MgGeN$_{2}$ (P3m1, trigonal); PET-OMAD-S (machine-learned potential); heat of formation -0.5 eV/atom
Cd$_{7}$S$_{3}$Se$_{2}$Te$_{2}$ (Imm2, orthorhombic), +1% biaxial strain in the (010) plane, other dimensions held; GGA-PBE; effective mass of electrons 0.06 m₀
SnSe (P4/nmm, tetragonal); r2SCAN+rVV10 (remark: without LO-TO splitting); top zone-centre optical mode 142 cm-1
Ni$_{7}$Co$_{2}$Fe$_{2}$Ti (P$\bar{4}$m2, tetragonal); GGA-PBEsol; cell volume per atom 11 Å3/atom
rock-salt InSb; r²SCAN; cell volume per atom 28 Å3/atom [expt.: InSb (F-43m): volume 33.98 Å³/atom (diffraction)]
AlGaSc$_{2}$O$_{6}$ (Cm, monoclinic); r²SCAN; effective mass of electrons 0.54 m₀
Zn$_{8}$SSe$_{4}$Te$_{3}$ (P3m1, trigonal); PET-OMat-S (machine-learned potential) (remark: without LO-TO splitting); top zone-centre optical mode 298 cm-1
HgMgSe2 (P3m1), at 1 GPa; PBE+SOC; cell volume per atom 28 Å3/atom
Ge2TiZrO6 (P4/mmm); DFT-LDA; calculated minimum direct band gap 1.594 eV
ZnCd$_{3}$Te$_{4}$ (P$\bar{4}$3m, cubic); PBE+D3(BJ); cell volume per atom 33 Å3/atom
AgPtMo$_{2}$ (Pmm2, orthorhombic); PET-OMat-S (machine-learned potential); softest optical mode frequency at q = 0 (negative if unstable) 63.53 cm-1
In$_{7}$PAs$_{6}$ (R3, rhombohedral); GGA-PBEsol; a-axis length 11.33 Å; c lattice constant 10.49 Å; density ρ 5.484 g/cm3; average nearest-neighbor distance 2.605 Å; shortest In–neighbor distance in the first coordination shell 2.558 Å; d$_{max}$ from In to its first coordination shell 2.638 Å
Mo$_{2}$SeTe$_{3}$ (P3m1, trigonal), +2.4% biaxial strain in the (0001) plane, other dimensions held; rev-vdW-DF2; effective mass of electrons 0.75 m₀
CSnO$_{4}$ (P2$_{1}$, monoclinic); HSE06@PBE; calculated bandgap 3.3 eV
omeiite (OsAs$_{2}$); GGA-PBE; cell volume per atom 17 Å3/atom [expt.: volume 16.82 Å³/atom (diffraction)]
TiAl$_{2}$Ba$_{3}$O$_{8}$ (Cm, monoclinic); GGA-PBEsol; shortest O–neighbor distance in the first coordination shell 1.763 Å; d$_{max}$ from O to its first coordination shell 2.072 Å
NiAs-type MnSe (P6$_{3}$/mmc, hexagonal); GGA-PBE; maximum atom-resolved spin moment 4.053 μ_B
HfZrW2Mo2 (Imm2); LAK (remark: doubtful: it includes the strain energy of another functional's geometry); heat of formation -0.1 eV/atom
Si$_{3}$C$_{2}$Ge (P3m1, trigonal); LAK (remark: doubtful: it includes the strain energy of another functional's geometry); heat of formation 0.2 eV/atom
PbAu$_{2}$P$_{2}$ (Cmcm, orthorhombic), +1.5% biaxial strain in the (001) plane; GGA-PBEsol; d$_{max}$ from Pb to its first coordination shell 3.302 Å; ε$_{⊥}$ (normal to the (001) plane) -0.822 %
TaScO$_{4}$ (Pc, monoclinic), -2% biaxial strain in the (010) plane; r²SCAN; d$_{max}$ from Sc to its first coordination shell 2.214 Å; ε$_{⊥}$ (normal to the (010) plane) 1.390 %
LiAgAu2Br8 (P-1); DFT-LDA (remark: doubtful: the gap is so narrow that the bands may be inverted); effective mass of electrons 0.95 m₀
Ni$_{12}$Ho$_{2}$As$_{7}$ (P$\bar{6}$, hexagonal); GGA-PBE; a-axis length 9.339 Å; c lattice constant 3.827 Å
Bi$_{2}$O$_{2}$S (I4/mmm, tetragonal); HSEsol; calculated bandgap 1.4 eV